formula & symmetry & case & method & remark & result & experiment \\
\hline
CrB-type tantalum monoboride & - & face: (0 1 0), rich: Ta & DFT-r2SCAN & - & surface formation energy of the most stable termination of the (010) facet at the upper limit of the tantalum chemical potential 3.31 J/m^2 & - \\
trigonal Ca₇MnRu₁₆O₄₈ & P3̄1m, No. 162 & - & DFT-r2SCAN & the magnetic order is undecided & site magnetic moment (max.) 4.22 μB; magnetic polarization J 0.07 T & - \\
tetragonal Ni₂Pd & I4/mmm, No. 139 & (101) facet & DFT-r2SCAN & - & work function φ 4.46 eV & - \\
SrPd5 & P6/mmm & - & r2SCAN+rVV10 & - & ρ 9.39 g/cc; decomposition energy (negative if stable) -5 meV per atom; cohesive energy per atom 4.39 eV per atom; D(EF) 0.85 per eV per atom & density = 9.266 g/cm³ (Cu5Ca type) \\
orthorhombic ZrNbP & Pnma, No. 62 & - & DFT-r2SCAN & - & atomic volume 17.1 A^3/atom & volume = 17.08 Å³/atom (diffraction) \\
CaSn3O4 & P-62c & - & DFT-r2SCAN & - & ρ 5.55 g/cc; decomposition energy (negative if stable) 154 meV per atom; cohesive energy per atom 4.66 eV per atom & - \\
orthorhombic U₂Tc & Fmmm, No. 69 & - & r2SCAN+rVV10 & - & ρ 17.46 g/cc; decomposition energy (negative if stable) -39 meV per atom; cohesive energy per atom 6.32 eV per atom; D(EF) 1.39 per eV per atom & - \\
orthorhombic Ca₂Pt₈P & Amm2, No. 38 & (160) facet & DFT-r2SCAN & - & surface energy σ 1.48 J/m^2 & - \\
chalcopyrite copper aluminum ditelluride & - & (110) facet & DFT-r2SCAN & - & surface energy σ 0.40 J/m^2 & - \\
Rb4MgBr6 & R-3c & (10-10) surface & r2SCAN+rVV10 & - & surface energy σ 0.31 J/m^2 & - \\
monoclinic LiCaBr₃ & P2₁/m, No. 11 & neutral Ca vacancy (VCa), calcium chemical potential at its upper limit & r2SCAN+rVV10 & - & energy of formation 8.15 eV & - \\
orthorhombic ZnGa₃ON₃ & Pmn2₁, No. 31 & - & DFT-HSE06 & - & calculated smallest valence-to-conduction band separation at the same k-point 2.78 eV; calculated Eg (with SOC) 2.78 eV & - \\
ZnAlSbTe & R3m & (11-20) surface & band alignment (HSE06, as a correction to r2SCAN+rVV10) & - & HER driving force of conduction-band electrons at pH 7 from HSE06 0.89 eV; E(O₂/H₂O) − EV (HSE06, pH 7) 0.04 eV; minimum HSE06 band-edge margin of the lowest-energy surface for straddling the water redox potentials at neutral pH 0.04 eV & - \\
monoclinic scandium sesquichloride & C2/m, No. 12 & - & DFT-HSE06 & - & calculated smallest valence-to-conduction band separation at the same k-point 1.12 eV & - \\
trigonal Sr₅Nb₄O₁₅ & P3̄c1, No. 165 & - & DFT-r2SCAN & - & separation between the self-trapped electron level and the bottom of the conduction band 0.98 eV; EST (electron) 0.28 eV & - \\
rhombohedral CaWF₆ & R3̄, No. 148 & - & DFT-r2SCAN & - & formation energy from the elements -3.21 eV per atom & - \\